Simulation summary

We ran PBEsol on ZrN (P63/mmc) (-0.8% biaxial strain in the (0001) plane) (remark: without LO-TO splitting) and found that its highest phonon wavenumber at q = 0 (without LO–TO splitting) is 642 cm-1. Measurements on GaN (P63mc) find a transverse speed of sound of 4.44 km/s (from the single-crystal elastic constants) and a Debye temperature of 600 K (298 K). When zinc-blende GaN (F-43m) is calculated with PET-OMat-S (machine-learned potential), the aggregate shear-wave velocity V<sub>S</sub> is 4.233 km s⁻¹ and the θ<sub>D</sub> from the mean sound velocity is 614.3 K. We ran r2SCAN on MgPbSeTe (R3m, rhombohedral) and found that its volume per atom is 27.7 Å³ per atom. When GeLaYO<sub>4</sub> (I4mm, tetragonal) is calculated with SevenNet-0 (machine-learned potential), the volume per atom is 14.2 Å³ per atom. When Ge<sub>5</sub>SiN<sub>8</sub> (I-4, tetragonal) (under biaxial strain of +3% in the (001) plane) is calculated with MACE-MPA-0+D3(BJ) (machine-learned potential), the strain energy per atom is 16.91 meV per atom and the direction-averaged in-plane stress σ<sub>ip</sub> (positive for tension) is 8.150 GPa. When HfZrO<sub>4</sub> (P-4m2, tetragonal) (+1.2% [110] uniaxial strain) is calculated with PBE, the volume per atom is 11.5 Å³ per atom. Measurements on unstrained AgZr (P4/nmm) find a volume of 19.85 Å³/atom (diffraction). When B11 AgZr (P4/nmm, tetragonal) (under biaxial strain of -1% in the (100) plane) is calculated with PBEsol, the volume per atom is 19.2 Å³ per atom. When Cu is calculated with r2SCAN, the N(E) within ~0.2 eV of E<sub>F</sub> is 0.286 states/eV per atom and the avg. Fermi velocity v<sub>F</sub> is 11.63 10⁵ m/s. When TaTiScO<sub>6</sub> (P4<sub>2</sub>nm, tetragonal) (same cell size and shape as AlTiTaO<sub>6</sub>) is calculated with PBE, the average nearest-neighbor distance ⟨d<sub>NN</sub>⟩ is 1.938 angstrom and the mean bond length between the Sc site and its 6 nearest neighbours is 2.039 angstrom. When Ru<sub>9</sub>Nb<sub>2</sub>Ta (Cmmm, orthorhombic) (under biaxial strain of +1.6% in the (100) plane) is calculated with r2SCAN, the volume per atom is 14.9 Å³ per atom. We ran r2SCAN on Nb<sub>2</sub>TaZr<sub>2</sub>N<sub>5</sub> (Imm2, orthorhombic) (+3% [100] uniaxial strain) and found that its N(E) within ~0.2 eV of E<sub>F</sub> is 0.366 states/eV per atom and its uniaxial stress σ (positive in tension) is 9.302 GPa. We ran PBE on PbSnSSe (Pmm2) and found that its VRH shear modulus G is 19.97 GPa, its E<sub>Hill</sub> is 51.48 GPa, its Poisson's ratio (Voigt–Reuss–Hill average) is 0.289, its speed of sound (longitudinal, polycrystalline) is 3.254 km s⁻¹, its aggregate shear-wave velocity V<sub>S</sub> is 1.774 km s⁻¹ and its θ<sub>D</sub> from the mean sound velocity is 192.7 K. We ran SevenNet-l3i5 (machine-learned potential) on Ce2AuO4 (I4/mmm) and found that its C<sub>44</sub> is 4.09 GPa. We ran SevenNet-0+D3(BJ) (machine-learned potential) on HgZnI<sub>4</sub> (P-4m2, tetragonal) (-1.6% [100] uniaxial strain) and found that its volume per atom is 37.5 Å³ per atom. We ran PET-OMat-S (machine-learned potential) on half-Heusler TiCoSb (F-43m) (+1.2% biaxial strain in the (111) plane) and found that its volume per atom is 17.3 Å³ per atom. When WBi<sub>2</sub>O<sub>6</sub> (Cmce, orthorhombic) (+2% [001] uniaxial strain) is calculated with PBEsol, the electron effective mass is 0.31 m_e. We ran PBE on Zn<sub>5</sub>Pt<sub>6</sub>FeB<sub>3</sub> (Cmcm, orthorhombic) and found that its maximum site-projected spin moment is 2.950 Bohr magnetons. When Pb3Zn2S3Se2 (R3m) is calculated with SevenNet-l3i5 (machine-learned potential), the formation energy is -0.50 eV/atom. We ran HSE06 on Cd<sub>4</sub>SSe<sub>2</sub>Te (P3m1, trigonal) and found that its theoretical E<sub>g</sub> is 0.63 eV. We ran PBEsol on Zr<sub>2</sub>Hf<sub>3</sub>C<sub>5</sub> (R-3m, rhombohedral) (+1.8% shear deformation between [0001] and [1-100]) and found that its average nearest-neighbor distance ⟨d<sub>NN</sub>⟩ is 2.293 angstrom, its shortest Hf nearest-neighbour distance is 2.286 angstrom and its longest center-to-vertex distance in the Hf coordination polyhedron is 2.319 angstrom. We ran PBEsol on WMoO4 (P21/c) (remark: doubtful) and found that its N(E) within ~0.4 eV of E<sub>F</sub> is 0.349 states/eV per atom. We ran GW (G0W0 from PBEsol) on Ge<sub>2</sub>Si (C2/m, monoclinic) (+1% biaxial strain parallel to (001), zero out-of-plane strain) and found that its theoretical E<sub>g</sub> (direct) is 1.458 eV. We ran PBEsol on Sc<sub>2</sub>CuAgS<sub>4</sub> (I-4, tetragonal) and found that its wavenumber of the lowest-lying optical phonon at the Brillouin zone centre (negative if imaginary) is 34.87 cm-1. When Cd<sub>4</sub>Mg<sub>2</sub>Se<sub>3</sub>Te<sub>3</sub> (P3m1, trigonal) (-0.8% [11-20] uniaxial strain) is calculated with PBEsol, the volume per atom is 30.4 Å³ per atom. When Mg<sub>2</sub>Sr<sub>2</sub>Li<sub>2</sub>O<sub>5</sub> (P-3m1, trigonal) is calculated with MACE-MPA-0 (machine-learned potential), the C<sub>44</sub> is 75.08 GPa. We ran PBEsol on CrNaO<sub>2</sub> (C2/m, monoclinic) and found that its maximum site-projected spin moment is 2.682 Bohr magnetons. We ran PBEsol on ZnCd<sub>5</sub>O<sub>6</sub> (P-3m1, trigonal) (+4.5% biaxial strain parallel to (0001), zero out-of-plane strain) and found that its average nearest-neighbor distance ⟨d<sub>NN</sub>⟩ is 2.374 angstrom, its shortest Zn nearest-neighbour distance is 2.278 angstrom and its longest center-to-vertex distance in the Zn coordination polyhedron is 2.278 angstrom. Experiment gives BiF3 (Fm-3m) a volume of 12.09 Å³/atom (295 K, diffraction). When BiF<sub>3</sub> (P6<sub>3</sub>/mmc, hexagonal) is calculated with PET-MAD-S 1.6+D3(BJ) (machine-learned potential), the volume per atom is 12.8 Å³ per atom. We ran LDA on a nanosheet of GaTe and found that its theoretical E<sub>g</sub> is 1.54 eV. We ran PBEsol on a nanosheet of SnSiS<sub>2</sub>Se<sub>2</sub> (isotropic in-plane strain of +1.2%) and found that its strain energy per atom is 3.165 meV per atom and its avg. in-plane σ<sub>2D</sub> (tension > 0) is 1.219 N/m. When Zn<sub>2</sub>Cd<sub>3</sub>S<sub>5</sub> (R3m, rhombohedral) (+2% [11-20] uniaxial strain) is calculated with PBE, the lattice parameter c is 49.88 angstrom, the density ρ is 4.380 g/cc, the average nearest-neighbor distance ⟨d<sub>NN</sub>⟩ is 2.453 angstrom, the shortest Zn nearest-neighbour distance is 2.348 angstrom, the longest center-to-vertex distance in the Zn coordination polyhedron is 2.458 angstrom and the average transverse strain is -0.644 %. When FeSb<sub>3</sub> (Im-3, cubic) is calculated with optB86b-vdW, the N(E) within ~0.4 eV of E<sub>F</sub> is 0.754 states/eV per atom, the spin polarisation near the Fermi level is -58.31 % and the maximum site-projected spin moment is 0.897 Bohr magnetons.